DFT results

| formula | space group | case | theory | result | experimental value |
|---|---|---|---|---|---|
| tetragonal Ca3Ge4N3Ni4 | #139 | - | r²SCAN | net magnetization 0.0 Bohr magnetons per atom | - |
| Ba2Fe6O11 | Pnnm | - | r2SCAN+U | net magnetization 0.0 Bohr magnetons per atom | - |
| tetragonal Ge2Rh2Y | #139 | (103)-oriented surface | r²SCAN | surface energy per unit area 1.3 J/m² | - |
| orthorhombic Ga9Ni2Sr3 | #71 | (011)-oriented surface, spin-unpolarized | r2SCAN+rVV10 | surface energy per unit area 0.9 J/m² | - |
| tetragonal Cu8NaO16Sr7 | #139 | - | r2SCAN+U | crystallographic density D_x 5.58 g/cm³; decomposition energy (negative if stable) 39 meV atom⁻¹; N(E_F) 0.16 per eV per atom | - |
| tetragonal GeScTa | #129 | - | r2SCAN+rVV10 | crystallographic density D_x 8.80 g/cm³; decomposition energy (negative if stable) -2 meV atom⁻¹; E_coh 6.19 eV/atom; N(E_F) 0.45 per eV per atom | - |
| tetragonal HgLiPS4 | #82 | - | r²SCAN | m*_DOS,e 0.52 m0; hole density-of-states effective mass 1.76 m0; smallest vertical gap to the next band up among states near the conduction band edge 0.81 eV; minimum directional electron effective mass 0.49 m0; maximum directional electron effective mass 0.70 m0; absolute CBM offset between spin channels 0.00 eV | - |
| orthorhombic MoNbO4 | #65 | - | r²SCAN | shear modulus of elasticity 77 GPa; E-modulus 207 GPa | - |
| Ag2ZnSiO4 | Pc | - | r²SCAN | formation energy -1.6 eV/atom | - |
| tetragonal B4Fe4Nd | #86 | - | r²SCAN | cell volume per atom 11 Å³/atom | - |
| braunite (Mn7O12Si) | - | - | r2SCAN+U | formation energy -2.2 eV/atom | formation enthalpy -2.2076 eV/atom (braunite, 298.15 K) |
| monoclinic Bi2BrS4Sb | #12 | - | r2SCAN+rVV10 | shear modulus of elasticity 29 GPa; E-modulus 72 GPa | - |
| Gd4PdO7 | P-1 | - | r²SCAN | crystallographic density D_x 8.41 g/cm³; decomposition energy (negative if stable) 11 meV atom⁻¹; E_coh 6.54 eV/atom | - |
| rhombohedral Ba3La4O9 | #146 | start: r²SCAN | GW (G0W0@r2SCAN) | calculated band gap E_g 4.9 eV | - |
| InTi3N2 | P63/mmc | neutral N vacancy, N-rich | r²SCAN | ΔE_f 3.7 eV | - |
| hexagonal HoN2Ta | #194 | - | r²SCAN | formation energy -1.7 eV/atom | - |
| AgZn2GaS4 | I-42m | - | HSE06 | calculated smallest direct band-gap energy E_g,dir 2.72 eV | - |
| D023 Al3Hf | - | - | r²SCAN | formation energy -0.4 eV/atom | formation enthalpy -148 kJ/mol (give or take 0.021, at 300 K, by direct drop calorimetry) |
| Zn4TeSe3 | P-43m | (110) surface | r2SCAN+rVV10 | surface energy per unit area 0.5 J/m² | - |
| tetragonal OSc3Sn | #127 | - | r2SCAN+rVV10 | cell volume per atom 17 Å³/atom | - |
| cubic Re2TaW | #225 | - | r²SCAN | net magnetization 0.0 Bohr magnetons per atom | - |
| orthorhombic As2K2Si | #72 | - | r2SCAN+rVV10 | crystallographic density D_x 2.94 g/cm³; decomposition energy (negative if stable) -87 meV atom⁻¹; E_coh 3.14 eV/atom | - |
| tetragonal LiO5Sc4 | #87 | (001)-oriented surface | r²SCAN | workfunction 2.6 eV | - |
| tetragonal GeSi2Sn | #122 | - | r2SCAN+rVV10 | bulk modulus B_0 75 GPa | - |